Computed values

Ge2Si3 (R-3m) / PET-OMAD-S (machine-learned potential) / volume 21.0 Å³ per atom
SiO2 (I4_1/amd, No. 141) / SevenNet-l3i5 (machine-learned potential) / volume 8.8 Å³ per atom [measured: SiO2 (P3221): volume 12.56 Å³/atom (diffraction)]
Ba3Ti2SnO9 (P4/mmm), +2.4% biaxial strain in the (100) plane / SevenNet-l3i5 (machine-learned potential) / volume 14.1 Å³ per atom
Zn3PbSn2P6 (P-4m2, No. 115), (100) biaxial strain, ε = -2.4% / GGA-PBE / volume 22.9 Å³ per atom
zinc-blende GaSb, (001) biaxial strain, ε = +2% / GGA-PBEsol / volume 29.1 Å³ per atom
In4Al4P4Sb3As (R3m, No. 160), (0001) biaxial strain, ε = -1% / r²SCAN / volume 26.3 Å³ per atom
α-Sn (Fd-3m) / optB86b-vdW / volume 35.9 Å³ per atom [measured: volume 34.19 Å³/atom (diffraction)]
MgZnSe2 (Imma, No. 74) / AM05 / volume 19.4 Å³ per atom
SnSiO4 (I41md), +1% uniaxial strain along [001] / GGA-PBE / volume 10.4 Å³ per atom
Sn5STe4 (I4/mmm), -1.5% uniaxial strain along [001] / GGA-PBE / volume 31.0 Å³ per atom
Cs2Cu2TiSe4 (P42/mcm), at 0.5 GPa / GGA-PBEsol / volume 26.0 Å³ per atom [measured: Cs2Cu2TiSe4 (P42/mcm) at ambient pressure: volume 27.08 Å³/atom (153 K, diffraction)]
PdCo2Pt3Ni2 (P4mm, No. 99) / MACE-MPA-0 (machine-learned potential) / volume 13.4 Å³ per atom